VO2 (C2) was studied in r²SCAN+U, where its bulk elastic modulus equals 167 GPa. In the lab, VO2 (monoclinic M1, P21/c) shows a bulk modulus of 194 GPa (single crystal, 300 K, single-crystal XRD equation of state).

LiTi3O6 (C2/m) was studied in r²SCAN, where its bulk elastic modulus equals 167 GPa.

Within r²SCAN+U, CrMgBaF7 (P21/c) is found to have a bulk elastic modulus of 64 GPa.

Ge2Se3 (Pnma) was studied in r²SCAN+rVV10, where its bulk elastic modulus equals 28 GPa.

LiSr2Fe2N3 (C2/c) was studied in r²SCAN, where its bulk elastic modulus equals 78 GPa.

V6O13 (Cm) was studied in r²SCAN+U, where its bulk elastic modulus equals 171 GPa.

Mo8ZnO10 (I41md) was studied in r²SCAN, where its bulk elastic modulus equals 232 GPa.

MnWB2 (Amm2) was studied in r²SCAN, where its bulk elastic modulus equals 277 GPa.

Bi4ZnLa2 (P-4m2) was studied in r²SCAN, where its bulk elastic modulus equals 54 GPa.

Ir7Lu (Fm-3m) was studied in r²SCAN, where its bulk elastic modulus equals 310 GPa.

La5In2Te2 (Cmce) was studied in r²SCAN+rVV10, where its bulk elastic modulus equals 49 GPa.

Within r²SCAN, Al2Ni6Y3 (Im-3m) is found to have a bulk elastic modulus of 110 GPa.

Zr3Hf4N8 (C2/m) was studied in r²SCAN, where its bulk elastic modulus equals 243 GPa.

K3Al2P3O12 (Pna21) was studied in r²SCAN+rVV10, where its bulk elastic modulus equals 37 GPa.

Sc2RuIn (Fm-3m) was studied in r²SCAN, where its bulk elastic modulus equals 113 GPa.

Co6TiGe6 (P6/mmm) was studied in r²SCAN, where its bulk elastic modulus equals 191 GPa.